{"formula": "MgSnPb3Se5", "sg": "Cm", "xc": "DFT-HSE06", "computed band gap [eV]": 0.78}
{"formula": "ScTi3", "sg": "Pmmn", "case": "(001) surface plane, t_film = 5.2 Å", "xc": "DFT-HSE06", "computed band gap [eV]": 0.00}
{"formula": "V3S2", "sg": "I4/mmm", "case": "sheet, 1 layer", "xc": "HSE06+D3(BJ)", "computed band gap [eV]": 0.00}
{"formula": "Y3C", "sg": "R-3m", "case": "(11-20) surface plane, t_film = 3.5 Å", "xc": "DFT-HSE06", "computed band gap [eV]": 0.00}
{"formula": "MgLaNi2P2", "sg": "P-3m1", "case": "(11-20) surface plane, t_film = 4.0 Å", "xc": "DFT (LDA)", "computed band gap [eV]": 0.00}
{"formula": "CrRu3", "sg": "P-6m2", "case": "(11-20) surface plane, t_film = 8.0 Å", "xc": "DFT-r2SCAN", "computed band gap [eV]": 0.00}
{"formula": "Ni2Sn3", "sg": "R-3c", "case": "(10-11) surface, 10.5 Å film", "xc": "DFT-HSE06", "computed band gap [eV]": 0.00}
{"formula": "Pb5STe4", "sg": "Immm", "xc": "DFT-HSE06", "computed band gap [eV]": 0.97}
{"formula": "Cu2GeO3", "sg": "Cc", "case": "(010) surface plane, t_film = 10.6 Å", "xc": "HISS", "computed band gap [eV]": 2.38}
{"formula": "Sr2CoWO6", "sg": "I4/m", "case": "(100) surface, 8.3 Å film", "xc": "HISS", "remark": "not the ground state", "computed band gap [eV]": 2.77}
{"formula": "SiSn", "sg": "C2", "case": "(100) surface plane, slab thickness 8.5 Å, H-passivated", "xc": "DFT-HSE06", "computed band gap [eV]": 2.23}
{"formula": "Y3Rh2Au3", "case": "(10-10) film, film thickness ~12 Å, plane indexed on the ordered lattice, Pd replacing the outermost Rh atoms", "xc": "DFT-PBEsol", "computed band gap [eV]": 0.00}
{"formula": "Ta4Mo3", "sg": "R-3m", "xc": "DFT-HSE06", "computed band gap [eV]": 0.00}
{"formula": "Co3In2O8", "sg": "C2/m", "xc": "DFT-HSE06", "remark": "doubtful", "computed band gap [eV]": 0.77}
{"formula": "LaLuO3 (lanthanum lutetium oxide)", "sg": "P3m1", "case": "(11-20) surface plane, t_film = 7.5 Å", "xc": "DFT-HSE06", "computed band gap [eV]": 3.86, "experiment": "LaLuO3 (Pnma): optical gap 5.6 eV (at an unstated temperature, on a single crystal)"}
{"formula": "RaGa2Br6", "sg": "R3", "case": "sheet, 4-layer slab", "xc": "rev-vdW-DF2", "computed band gap [eV]": 2.94}
{"formula": "Li2IrI2Br4", "sg": "C2/m", "xc": "HSE06+D3(BJ)", "remark": "doubtful: a missing or small moment may come from starting with too little spin, or none", "computed band gap [eV]": 0.00}
{"formula": "CuAu-type NbIr", "xc": "DFT-PBEsol", "computed band gap [eV]": 0.00, "experiment": "NbIr (phase not stated): band gap 0 eV (a metal, no gap)"}
{"formula": "NiAgIn2", "sg": "Imm2", "case": "(010) surface plane, t_film = 6.5 Å", "xc": "DFT-HSE06", "computed band gap [eV]": 0.00}
{"formula": "La2Au", "sg": "Pnma", "case": "(001) surface plane, t_film = 18.8 Å", "xc": "DFT-HSE06", "computed band gap [eV]": 0.00}
{"formula": "Cd2Zn3S2Se3", "sg": "Imm2", "case": "(100) surface plane, t_film = 6.0 Å", "xc": "HISS", "computed band gap [eV]": 2.93}
{"formula": "NiCu3", "sg": "I4/mmm", "case": "(100) surface, 3.6 Å film", "xc": "DFT-HSE06", "computed band gap [eV]": 0.00, "experiment": "bulk Cu0.75Ni0.25 (alloy, Fm-3m): band gap 0 eV (metallic, no gap)"}
{"formula": "AgCuAu2Sn2", "sg": "Cmme", "case": "(010) surface plane, t_film = 6.6 Å", "xc": "DFT-HSE06", "computed band gap [eV]": 0.00}
{"formula": "Cu2ZnSiS3Se", "sg": "Ama2", "xc": "vdW-DF3-opt1", "computed band gap [eV]": 0.81}